Q: What does TM give for a vanadium substitutional in Cu (space group Fm-3m, no. 225) (12.5% V)?
A: The density of states within about 0.4 eV of the Fermi level is 0.578 states/eV per atom, the spin polarisation near the Fermi level is 31.43 %, the net spin moment of the cell is 2.841 μB and the largest spin moment on one atom is 2.042 μB.

Task: estimate the LDA result for a (100)-oriented WPt2Ni surface (space group I4/mmm, no. 139) (9.5 Å film) (remark: doubtful: it includes the strain energy of another functional's geometry).
Answer: surface energy 3.30 J/m²

Q: What does optB86b-vdW give for a neutral Se-on-Sn antisite defect (next to 3 S and 3 Se) in Pb3SnS3Se (space group Cm, no. 8) (48-atom cell, from the pure elements) (remark: doubtful: it includes the strain energy of another functional's geometry)?
A: The formation energy is 1.95 eV.

Task: estimate the DD-RSH-CAM result for Cu substituting for Mg in Mg6SnO8 (space group Fm-3m) (1 in 24).
Answer: calculated widest gap near the Fermi level 7.431 eV, calculated gap between filled and empty levels 7.431 eV, net spin moment of the cell 1 μB and largest spin moment on one atom 0.896 μB

Q: What does PBEsol give for MgLaZn2In (space group I-4m2)?
A: The lowest optical phonon at the zone centre (negative if imaginary) is 88.73 cm⁻¹.

Q: What does rVV10 give for a neutral Te monovacancy (6-fold site) in ordered BiSbSe1.5Te1.5 (space group C2/m, no. 12) (30-atom cell)?
A: The calculated gap between filled and empty levels is 0.000 eV.

Task: estimate the r2SCAN result for a neutral Pb vacancy in Cs2MgPb (space group Cmcm) (32-atom cell) (remark: doubtful: the moment doesn't fit the electron count, so bands are partly filled on this k-mesh).
Answer: net spin moment of the cell 1.745 μB and largest spin moment on one atom 0.086 μB

Q: What does HSE06+D3 give for a nanosheet of GeRhTe3 (space group R-3, no. 148) (3 layers)?
A: The cleavage energy is 0.28 J/m².

Task: estimate the HSE12 result for a (11-20)-oriented BaSnO3 surface (space group R-3, no. 148) (5.7 Å film).
Answer: calculated smallest direct gap 4.574 eV
In the lab, bulk BaSnO3 (cubic perovskite, Pm-3m) shows a smallest direct gap of 3.57 eV (single crystal, 300 K, STEM-EELS).

Task: estimate the LDA result for the neutral Au self-interstitial in AuAg5Te8 (space group I-4, no. 82) (28-atom cell, from the pure elements) (remark: doubtful: it includes the strain energy of another functional's geometry).
Answer: formation energy 0.44 eV

Task: estimate the PBEsol result for MgFe3C (space group Pm-3m, no. 221).
Answer: density of states within about 0.4 eV of the Fermi level 0.861 states/eV per atom, spin polarisation near the Fermi level -51.33 %, shear modulus (Hill average) 114.5 GPa, Young's modulus (Hill average) 291.5 GPa, elastic constant C11 419.9 GPa and elastic constant C12 110.3 GPa

Task: estimate the PET-OMat-S (machine-learned potential) result for a Bi atom occupying a Sn lattice site in GeSi3C3Sn (space group Pm, no. 6) (1 in 4).
Answer: substitution energy 1.53 eV

Q: What does r2SCAN give for a neutral Nb monovacancy in NbMo5Ir2 (space group P-4m2, no. 115) (32-atom cell)?
A: The density of states within about 0.4 eV of the Fermi level is 0.952 states/eV per atom.

Q: What does AM05 give for Y2PdCuAl4 (space group Amm2) (remark: doubtful: it includes the strain energy of another functional's geometry)?
A: The formation energy is -0.61 eV per atom.

Task: estimate the MACE-MPA-0 (machine-learned potential) result for a (110)-oriented Ti2WNi surface (space group P4/mmm, no. 123) (6.6 Å film).
Answer: surface energy 2.15 J/m²

Task: estimate the LDA result for Nb2Mo6C3N5 (space group P3m1, no. 156) (remark: doubtful: it includes the strain energy of another functional's geometry).
Answer: formation energy -0.83 eV per atom

Q: What does HSE06 give for Ni4Fe4CoPd5 (space group Pm, no. 6) (remark: doubtful: it includes the strain energy of another functional's geometry)?
A: The energy of mixing from Ni2Fe2Co3 and Ni2Fe2Pd3 in the R3m structure is 2.983 meV/atom.

Task: estimate the BEEF-vdW result for a neutral Ge-on-Ti antisite defect in Ti2Pd9Ge (space group P4/mmm, no. 123) (48-atom cell, from the pure elements) (remark: doubtful: it includes the strain energy of another functional's geometry).
Answer: formation energy 0.95 eV

Task: estimate the MS-B86bl result for In2Sn (space group C2/m) (remark: doubtful: it includes the strain energy of another functional's geometry).
Answer: formation energy 0.01 eV per atom

Task: estimate the PBEsol+DMFT result for L21 FeCo2Si.
Answer: largest lasting moment of a d shell in the paramagnet 2.477 μB and largest instantaneous moment of a d shell 2.692 μB

Q: What does vdW-DF-C09 give for a (100) surface slab of Y2Ni2Sn (about 7 Å thick (on the ordered crystal's own axes))?
A: The work function is 2.61 eV.

Q: What does r2SCAN+SOC give for a neutral Rh monovacancy in ordered Ba0.5Ca0.5RhGe (space group P4mm, no. 99) (24-atom cell, from the pure elements) (remark: doubtful: it includes the strain energy of another functional's geometry)?
A: The formation energy is 2.17 eV.

Task: estimate the r2SCAN result for a (100)-oriented CaIr2SiGe surface (space group I4mm, no. 107) (6.2 Å film).
Answer: surface energy 1.80 J/m²

Task: estimate the LDA result for a Ru atom occupying a Co lattice site in beta-CoAl (1 in 16) (remark: doubtful: it includes the strain energy of another functional's geometry).
Answer: substitution energy 0.01 eV